Lattice constant c, by material and method

ReCr2O6 (P42/mnm): calculated: DFT-r2SCAN 9.012 Å; PBE+U 9.165 Å | expt.: 8.917 Å (trirutile); 8.893 Å (powder diffraction)
Rb3YF6 (I4/mmm): calculated: DFT-PBEsol 9.503 Å | expt.: 9.4 Å (tetragonal)
MgIn2Se4 (R-3m): calculated: rev-vdW-DF2 39.86 Å; r2SCAN+D3(BJ) 39.81 Å; PBE+D3(BJ) 39.58 Å; HSE06+D3 40.19 Å | expt.: 39.7 Å
BaAgSb (P63/mmc): calculated: DFT-r2SCAN 9.326 Å; DFT-PBEsol 9.133 Å | expt.: 9.177 Å (diffraction)
CaCd2As2 (P-3m1): calculated: DFT-r2SCAN 7.199 Å; DFT-PBE 7.228 Å; DFT-PBEsol 7.085 Å | expt.: 7.184 Å (CaAl2Si2 type, X-ray diffraction)
Eu3Cu2Zn2P4 (P-3m1): calculated: DFT-PBEsol 14.74 Å | expt.: 15.21 Å (diffraction)
Li2CaSiO4 (I-42m): calculated: DFT-r2SCAN 6.454 Å; DFT-PBEsol 6.441 Å | expt.: 6.486 Å (tetragonal I-42m)
Nd2BiO2 (I4/mmm): calculated: DFT-PBEsol 13.63 Å | expt.: 13.67 Å (powder)